Calculated properties

Crystal; Symmetry; Case; experimental value; Functional; Remark; Result
CsCl-type ZnAu; -; (001)-plane biaxial strain: +2%; -; PBEsol; without LO-TO splitting; highest zone-center phonon 147 cm⁻¹
MgNi4Ge; #187; 10 GPa; -; PBEsol; -; density of states within about 0.2 eV of the Fermi level 0.590 states/eV per atom
Bi2PbSe4; -; ultrathin sheet, +2% in-plane uniaxial strain perpendicular to the shortest lattice vector; -; WC; -; electron effective mass 0.11 electron masses
FeOCl-type ZrNI; -; -; -; PBE+D3(BJ); -; lowest optical phonon at the zone centre (negative if imaginary) 40.07 cm⁻¹
Zr2N2S; P63/mmc; +0.75% shear strain between [1-100] and [11-20]; -; HSE06@PBE; -; calculated smallest direct gap 2.794 eV
Al2SrTe4; #97; same cell size and shape as BaAl2Te4; -; rev-vdW-DF2; -; "elastic constant C33 62.80 GPa; elastic constant C44 16.24 GPa; Poisson's ratio (Hill average) 0.241; longitudinal speed of sound in a polycrystal 2.928 km/s; transverse speed of sound in a polycrystal 1.710 km/s; elastic Debye temperature 171.5 K"
AlGaInAs3; #43; -; -; revTPSS; doubtful: it includes the strain energy of another functional's geometry; energy relative to the Cm order 3.741 meV/atom
SiC; #187; starting prototype: WC; -; rev-vdW-DF2; doubtful: the cell is unstable against strain in DFT; "elastic constant C11 435.8 GPa; elastic constant C12 41.54 GPa; elastic constant C13 63.27 GPa; elastic constant C33 561.0 GPa; elastic constant C44 -30.54 GPa"
VLiI2F; C2/m; on the lattice of VCuI2F; -; PBEsol; -; calculated band gap 0.4 eV
Ta3Nb3Sb2; Pmm2; -; -; PET-OMat-S (machine-learned potential); without LO-TO splitting; highest zone-center phonon 224 cm⁻¹
Ag2Br3; #167; -; -; r²SCAN; doubtful: it includes the strain energy of another functional's geometry; formation energy -0.5 eV per atom
Sn2GeSiO8; R3m; -; -; MACE-MPA-0+D3(BJ) (machine-learned potential); without LO-TO splitting; highest zone-center phonon 1033 cm⁻¹
NiHgAs; #129; 1.5 GPa; -; PBE+SOC; doubtful; density of states within about 0.2 eV of the Fermi level 0.590 states/eV per atom
Ca4PBiO; #107; (100)-plane biaxial strain: -0.5%; -; PBE; -; "lattice constant c 16.26 Å; density 4.016 g/cm³; mean distance to the nearest neighbour 2.593 Å; shortest distance from P to its first shell of neighbours 2.881 Å; longest distance from P to its first shell of neighbours 3.709 Å; strain normal to the (100) plane 0.261 %"
Sn3Zn2O8; #186; (0001)-plane biaxial strain: -2%; -; PBEsol; -; electron effective mass 0.22 electron masses
Zn2As2O7; #12; -; Zn2As2O7 (C2/c): volume 12.13 Å³/atom (240 K, diffraction); PBE; -; volume 13 Å³ per atom
TaVO5; Cmcm; -; -; PBE0; -; calculated smallest direct gap 3.020 eV
NiCo4Cu5; #123; -; -; PBEsol; -; "density 9.346 g/cm³; mean distance to the nearest neighbour 2.414 Å; lattice constant a 2.809 Å; lattice constant c 13.78 Å; mean distance from the Cu site to its 8 nearest neighbours 2.418 Å"
SnCdTi4C2; #187; -; -; SevenNet-l3i5 (machine-learned potential); -; lowest optical phonon at the zone centre (negative if imaginary) 52.19 cm⁻¹
TeSe5; #1; under uniaxial strain of -1% in the [001] direction; -; PBEsol; -; "energy relative to the unstrained cell 0.515 meV/atom; uniaxial stress, positive in tension -0.617 GPa"
Al3Ga2InN6; #156; -; -; PBE; -; volume 12 Å³ per atom
B2 AlRu; -; -; -; CHGNet 0.3.0 (machine-learned potential); without LO-TO splitting; highest zone-center phonon 164 cm⁻¹
ordered Sn0.25Si0.75O2; #25; -; -; PBEsol; doubtful: it includes the strain energy of another functional's geometry; formation energy -2.4 eV per atom
NiCo2Cu; #187; -; -; PBEsol; -; magnetic moment 1.0 μB per atom